{"formula": "ZnPb", "sg": "Pm-3m", "xc": "PET-OMAD-S (machine-learned potential)", "longitudinal speed of sound in a polycrystal [km/s]": 2.284, "transverse speed of sound in a polycrystal [km/s]": 0.689, "elastic Debye temperature [K]": 82.33}
{"formula": "SI", "sg": "Aea2", "xc": "PET-OMAD-S+D3(BJ) (machine-learned potential)", "volume [Å³ per atom]": 27.6}
{"formula": "HfSn2SiO8", "sg": "Pmmm", "xc": "HSE06@PBE", "computed band gap [eV]": 3.55}
{"formula": "wurtzite BeO", "sg": "P63mc", "case": "-1.5% uniaxial strain along [0001]", "experiment": "unstrained BeO (P63mc): volume 6.90 Å³/atom (diffraction)", "xc": "DFT-PBEsol", "volume [Å³ per atom]": 6.8}
{"formula": "hexagonal ReMoS4", "sg": "P-6m2", "xc": "rVV10", "lattice constant a [Å]": 3.239, "lattice constant c [Å]": 12.20, "density [g/cm³]": 6.146, "mean distance to the nearest neighbour [Å]": 2.431}
{"formula": "monoclinic TiZr3O6Se2", "sg": "Pm", "case": "under 12 GPa", "xc": "DFT (r2SCAN)", "longest distance from Ti to its first shell of neighbours [Å]": 2.076, "change in volume [%]": -9.926}
{"formula": "tetragonal Nb2BiLiO6", "sg": "P4/mmm", "xc": "DFT (r2SCAN)", "density of states within about 0.2 eV of the Fermi level [states/eV per atom]": 0.390}
{"formula": "ZrC", "sg": "P63mc", "case": "-1% biaxial strain in the (0001) plane", "experiment": "unstrained ZrC (Fm-3m): volume 12.98 Å³/atom (298 K, diffraction)", "xc": "PET-MAD-S 1.6 (machine-learned potential)", "volume [Å³ per atom]": 16.3}
{"formula": "orthorhombic TiSiO4 (titanium orthosilicate)", "sg": "Cmmm", "xc": "PET-MAD-S 1.6 (machine-learned potential)", "bulk modulus [GPa]": 255}
{"formula": "PbCl2-type barium bromide", "case": "under 4 GPa", "experiment": "BaBr2 (Pnma) at ambient pressure: volume 33.90 Å³/atom (diffraction)", "xc": "SevenNet-0+D3(BJ) (machine-learned potential)", "volume [Å³ per atom]": 30.2}
{"formula": "tetragonal PdCo4Fe5", "sg": "P4/mmm", "xc": "DFT-PBEsol", "volume [Å³ per atom]": 11.4}
{"formula": "rhombohedral LiNaSb2F12", "sg": "R-3m", "xc": "PET-MAD-S 1.6+D3(BJ) (machine-learned potential)", "formation energy [eV per atom]": -2.73}